Computed values

Task: estimate the HISS+SOC result for Al<sub>4</sub>AuMg (space group C2/m).
Answer: frequency of the lowest Γ-point optical mode (negative values denote imaginary frequencies) 59.34 1/cm

Q: What does DFT-LDA give for Bi<sub>2</sub>CaO<sub>3</sub>S (space group Cm) (remark: doubtful: the cell and its end members may not have kept one structure)?
A: The excess enthalpy over a mechanical mixture of C2/m CaBi<sub>2</sub>O<sub>4</sub> and C2/m CaBi<sub>2</sub>S<sub>4</sub> is 56.59 meV per atom.

Task: estimate the PET-OMat-S (machine-learned potential) result for CdLaMgZn<sub>2</sub> (space group I-4m2).
Answer: formation enthalpy -0.30 eV atom⁻¹

Q: What does PET-OMAD-S (machine-learned potential) give for AlCsSe<sub>3</sub> (space group Cc) (+1.6% (001) biaxial strain) (remark: without LO-TO splitting)?
A: The highest phonon wavenumber at q = 0 (without LO–TO splitting) is 393 1/cm.

Q: What does MACE-MPA-0 (machine-learned potential) give for MoO<sub>4</sub>Pt (space group I4<sub>1</sub>md)?
A: The single-crystal elastic constant C44 is 76.60 GPa, the Hill-averaged Poisson ratio is 0.347, the longitudinal sound velocity v<sub>l</sub> (polycrystalline) is 5.960 km/s, the polycrystalline shear wave velocity is 2.886 km/s and the Debye temperature derived from elastic moduli is 425.6 K.

Task: estimate the HSE12 result for Bi<sub>2</sub>Cu<sub>2</sub>Zr (space group P-3m1).
Answer: theoretical E<sub>g</sub> 0.00 eV

Task: estimate the PET-OMAD-S (machine-learned potential) result for In<sub>3</sub>PS<sub>3</sub> (space group Cm) (lattice parameters set to In<sub>3</sub>AsS<sub>3</sub> values) (remark: without LO-TO splitting).
Answer: highest phonon wavenumber at q = 0 (without LO–TO splitting) 339 1/cm

Q: What does r2SCAN meta-GGA give for Ag2In2Se3S (space group Pm) (+2% uniaxial strain along [010])?
A: The near-Fermi-level density of states (DOS, window half-width ≈ 0.2 eV) is 0.038 states/eV per atom, the strain energy per atom is 1.238 meV per atom and the uniaxial normal stress (compression negative) is 0.742 GPa.

Q: What does DFT (PBEsol) give for La2InAl (space group Fm-3m)?
A: The formation enthalpy is -0.42 eV atom⁻¹.

Q: What does DFT (PBEsol) give for AgF<sub>5</sub>Rb (space group C2/m) (remark: without LO-TO splitting)?
A: The highest phonon wavenumber at q = 0 (without LO–TO splitting) is 601 1/cm.

Task: estimate the DFT-LDA result for AlGaSSe (space group P3m1) (-3% (0001) biaxial strain).
Answer: atomic volume 21.7 Å3/atom

Q: What does r2SCAN meta-GGA give for Pt<sub>4</sub>Ru (space group I4/m)?
A: The crystallographic density D<sub>x</sub> is 19.64 g/cm^3, the mean nearest-neighbour (NN) spacing is 2.738 angstrom, the lattice parameter a is 6.181 angstrom, the lattice constant c is 3.901 angstrom and the mean Ru-site bond distance (CN = 12) is 2.755 angstrom.

Task: estimate the PET-OMat-S (machine-learned potential) result for MgN<sub>4</sub>Sc<sub>2</sub>Sn (space group I-42m).
Answer: modulus of rigidity (Hill average) 49.27 GPa, Hill Young's modulus E<sub>H</sub> 130.6 GPa, single-crystal elastic constant C11 161.7 GPa, single-crystal elastic constant C12 105.7 GPa, single-crystal elastic constant C13 103.8 GPa and single-crystal elastic constant C33 169.3 GPa

Task: estimate the DFT (PBEsol) result for LiOsF6 (space group P312).
Answer: modulus of rigidity (Hill average) 15.85 GPa, Hill Young's modulus E<sub>H</sub> 39.83 GPa, single-crystal elastic constant C11 46.88 GPa, single-crystal elastic constant C12 15.46 GPa, single-crystal elastic constant C13 15.39 GPa and single-crystal elastic constant C33 60.54 GPa

Q: What does TM give for FeMn<sub>4</sub> (space group I4/m) (remark: not the ground state; doubtful)?
A: The formation enthalpy is 0.12 eV atom⁻¹.

Task: estimate the WC+SOC result for Cu<sub>3</sub>NiSc<sub>4</sub> (space group P4/mmm).
Answer: near-Fermi-level density of states (DOS, window half-width ≈ 0.2 eV) 0.753 states/eV per atom

Task: estimate the DFT (PBEsol) result for LaCaNiCu (space group Amm2) (remark: doubtful).
Answer: Fermi-surface average of v<sub>F</sub> 3.428 10⁵ m/s

Q: What does r2SCAN meta-GGA give for Cd<sub>4</sub>S<sub>3</sub>Se (space group P-4m2)?
A: The frequency of the lowest Γ-point optical mode (negative values denote imaginary frequencies) is 40.39 1/cm, the mean high-frequency relative permittivity is 5.753 and the direction-averaged n(0) is 2.398.
Measurements on CdSe0.25S0.75 (alloy, P63mc) find a refractive index of 2.32 (film, transmission).

Q: What does r²SCAN+rVV10 give for L12 Rh<sub>3</sub>Zr?
A: The atomic volume is 15.1 Å3/atom.
As measured, it has a volume of 14.68 Å³/atom (diffraction).

Task: estimate the PET-OMAD-S (machine-learned potential) result for AlCdSSb (space group R3m).
Answer: frequency of the lowest Γ-point optical mode (negative values denote imaginary frequencies) 44.51 1/cm

Q: What does HSE06 hybrid DFT give for NaHSe (space group P21/m)?
A: The formation enthalpy is -0.66 eV atom⁻¹.
Measurements on NaHSe (II, R-3m) find a formation enthalpy of -116.3 kJ/mol.

Task: estimate the GW (G0W0 from HSE06) result for AsGa (space group P4<sub>2</sub>/mnm) (+1.2% (001) biaxial strain).
Answer: theoretical lowest direct bandgap 1.593 eV
When unstrained AsGa (F-43m) is measured, the band gap is 1.35 eV (direct).

Task: estimate the BEEF-vdW result for AlCa<sub>3</sub> (space group P-6m2).
Answer: atomic volume 36.0 Å3/atom

Task: estimate the PET-OMat-S (machine-learned potential) result for IrMgNiSc (space group F-43m).
Answer: atomic volume 15.5 Å3/atom